Computed values

LDA (VWN) run on monoclinic Co3Pd (C2/m), spin-unpolarized finished: DOS within ~0.2 eV of EF = 2.462 states/eV per atom, average Fermi velocity = 1.978 10⁵ m/s
DFT (r2SCAN) run on orthorhombic Nb3Al5 (Pmmm) finished: cell volume per atom = 16.2 Å^3/atom
AM05 run on tetragonal ZrSiS (P4/nmm), under uniaxial strain of +1.6% in the [100] direction (remark: without LO-TO splitting) finished: highest phonon wavenumber at q = 0 (without LO–TO splitting) = 369 cm-1; vs experimental value: unstrained ZrSiS (tetragonal PbFCl-type, P4/nmm): highest zone-centre phonon 347 cm⁻¹ (single crystal, 300 K, Raman spectroscopy)
DFT (PBE) run on hexagonal AuCd (P63/mmc) finished: basal-plane ρλ = 13.22 10⁻¹⁶ Ω m², ρλ along the c-axis = 13.34 10⁻¹⁶ Ω m²